Task: estimate the B1WC result for tetragonal MgAg₂SiTe₄ (space group I4̄2m, #121) (biaxial ε∥ = -3%, (100) plane).
Answer: calculated minimum direct energy gap 1.354 eV

Q: What does OFR2 give for NaAuGeSe2 (space group P2/c)?
A: The calculated minimum direct energy gap is 1.645 eV.

Task: estimate the WC result for GaAlN2 (space group P3m1).
Answer: calculated minimum direct energy gap 2.787 eV

Task: estimate the WC result for cubic CdHfF₆ (space group Fm3̄m, #225).
Answer: calculated minimum direct energy gap 6.079 eV

Task: estimate the r2SCAN result for tetragonal CsNaHgSe₂ (space group I4̄m2, #119) (using the CsNaHgTe₂ cell parameters).
Answer: calculated minimum direct energy gap 0.842 eV

Q: What does non-SCC DFTB (tight binding) give for c-boron nitride (ε_[001] = +2.4%, uniaxial)?
A: The calculated minimum direct energy gap is 8.594 eV.
In experiments on BN (hexagonal (h-BN), P63/mmc), the smallest direct gap is 6.4 eV (film, 300 K, photocurrent spectroscopy).

Q: What does PBEsol give for rhombohedral zinc hexafluorostannate (space group R3̄, #148)?
A: The calculated minimum direct energy gap is 2.160 eV.

Task: estimate the HSE06 result for trigonal Sr₃Ag₂Mg₂P₄ (space group P3̄m1, #164) (biaxial ε∥ = -2%, (101̄0) plane).
Answer: calculated minimum direct energy gap 1.342 eV, total energy per atom referenced to zero strain 7.283 meV atom⁻¹ and average in-plane stress (σxx + σyy)/2 (tensile > 0) -2.578 GPa